DFT results

MgCd2ZnSe4 [I-4] by Boltzmann equation in r2SCAN+rVV10 => ratio of the best direction's lattice thermal conductivity to the worst's at 300 K by the Boltzmann equation in r2SCAN 1.09, lattice thermal conductivity in its worst direction at 300 K by the Boltzmann equation in r2SCAN 4.80 W/(m K), mean width of the phonons, as a share of their frequency, in r2SCAN with dispersion forces at 300 K 1.5 %, mean lattice thermal conductivity at 300 K by the Boltzmann equation in r2SCAN 5.07 W/(m K)
Sr3Cu4As4 [Immm] by r²SCAN => net magnetic moment 0.0 μB/atom
AlF<sub>5</sub>Tl<sub>2</sub> [P4/mmm, #123] by HSE => calculated band gap 4.8 eV
Th5Pd2 [C2/c] by r²SCAN => calculated band gap 0.0 eV
La<sub>2</sub>SnTe [R-3m, #166], temperature: 300 by HSE => share of the heat-carrying phonons' scattering that is by four-phonon collisions at 300 K by the Boltzmann equation in HSE06 17.0 %, free path beyond which half of the heat is carried at 300 K by the Boltzmann equation in HSE06 43.3 nm, rise in the lattice thermal conductivity in HSE06 at 300 K with one isotope of each element 4.4 %
Na<sub>2</sub>O<sub>6</sub>TeZr [P2<sub>1</sub>/c, #14] by r²SCAN => formation energy -2.3 eV/atom
RbKSbF5 [Cmcm] by HSE => calculated least direct gap 5.90 eV, calculated band gap with spin-orbit coupling 5.88 eV, density 3.61 g/cm³, energy above competing phases -1 meV/atom
Bi<sub>2</sub>S<sub>3</sub> (bismuth trisulfide) [Pnma, #62] by AMSET without the carriers' screening of phonons (r2SCAN's bands fitted to HSE06's, with spin-orbit coupling) => mobility of holes at 600 K by AMSET 2 cm²/(V s), peak power factor with holes at 600 K by AMSET 6.4 μW/(cm K²), Seebeck coefficient with 10¹⁹ holes per cm³ at 600 K by AMSET 500 μV/K, peak figure of merit with holes at 600 K for an assumed lattice 0.29, mobility of holes at 600 K by AMSET along the second-best axis 3 cm²/(V s), rate at which polar phonons scatter holes in the pure crystal at 600 K 383.6 per ps
Ti6CN2 [P42/mnm] by anisotropic Eliashberg theory in r2SCAN => superconducting temperature by anisotropic Eliashberg theory in r2SCAN, with any correction for spin-orbit coupling 0.1 K
CrO<sub>6</sub>PdTi [P4<sub>2</sub>nm, #102] by r²SCAN (remark: the magnetic order is undecided) => largest atomic moment 1.63 μB, magnetisation 0.00 T, lead of parallel spins over the best other order -5 meV per magnetic atom
Ca3Zn3Te2O12 [Ia-3d] by r2SCANh => volume 12 Å³/atom; vs measured: volume 12.60 Å³/atom (diffraction)
BeTe<sub>2</sub>Zn [P-4m2, #115] by r2SCANh => net magnetic moment 0.0 μB/atom
monoclinic Nb6C5 [C2/m] by r²SCAN => calculated band gap 0.0 eV; vs measured: Nb6C5 (phase not stated): band gap 0 eV (a metal, no gap)
HfMgN<sub>2</sub> [I4<sub>1</sub>/amd, #141] by MPB, on r2SCAN with the gap of HSE06 => least pitch of two waveguides at 1310 nm 1266 nm
ordered Sr<sub>0.2</sub>Ca<sub>0.8</sub>O [C2/m, #12] by r2SCANh => calculated least direct gap 5.24 eV, calculated band gap with spin-orbit coupling 4.93 eV, density 3.78 g/cm³, energy above competing phases 20 meV/atom
Ga<sub>11</sub>Se<sub>16</sub>(111) slab [P-4m2, #115] by r²SCAN => surface energy 0.2 J/m2
BiCY<sub>3</sub> [Pm-3m, #221] by r²SCAN => bulk modulus 79 GPa
Pd<sub>3</sub>Sn<sub>4</sub> [C2/m, #12] by r²SCAN => volume 21 Å³/atom
fluoborite (BF<sub>3</sub>Mg<sub>3</sub>O<sub>3</sub>) by r²SCAN => lattice thermal conductivity along a at 300 K by the Boltzmann equation in r2SCAN 8.64 W/(m K), lattice thermal conductivity along b at 300 K by the Boltzmann equation in r2SCAN 8.64 W/(m K), lattice thermal conductivity along c at 300 K by the Boltzmann equation in r2SCAN 21.87 W/(m K), free path beyond which half of the heat is carried at 300 K by the Boltzmann equation in r2SCAN 23.8 nm, mean lattice thermal conductivity with one isotope of each element at 300 K by the Boltzmann equation in r2SCAN 13.38 W/(m K), share of the heat-carrying phonons' scattering that is by four-phonon collisions at 300 K by the Boltzmann equation in r2SCAN 5.7 %
ordered Mg<sub>0.5</sub>Zn<sub>0.5</sub>O(010) slab [Pmc2<sub>1</sub>, #26] by r²SCAN => ionization energy 6.5 eV
Cu<sub>13</sub>Ni<sub>3</sub> [Amm2, #38] by r²SCAN => width of the hyperbolic range of photon energy 0.00 eV, chroma C* 5, lightness L* 85, redness a* 0.00, yellowness b* 5, least plasma energy over polarisations 5.73 eV
BaAl2Ge2 [Pnma] by r2SCAN+rVV10 => plasma frequency along a 0.77 eV, plasma frequency along b 1.18 eV, plasma frequency along c 0.50 eV, highest plasma frequency of any direction 1.18 eV
BiCa<sub>2</sub>HoMn<sub>4</sub>O<sub>12</sub> [Pm, #6] by r²SCAN => shear modulus 78 GPa, Young's modulus 207 GPa
Ni2GeO4 [Fd-3m] by Boltzmann equation in r2SCAN+U (remark: without scattering by spins) => ratio of the best direction's lattice thermal conductivity to the worst's at 300 K by the Boltzmann equation in r2SCAN+U 1.00, lattice thermal conductivity in r2SCAN+U at 300 K in the worst direction 37.2 W/(m K), mean lattice thermal conductivity at 300 K by the Boltzmann equation in r2SCAN+U 37.18 W/(m K)